First-principles data

pyrargyrite (silver thioantimonite) (R3c, rhombohedral), 1.5 GPa
functional: PBE
average volume per atom: 22 Å³/atom
expt.: Ag3SbS3 (R3c) at ambient pressure: volume = 21.94 Å³/atom (diffraction)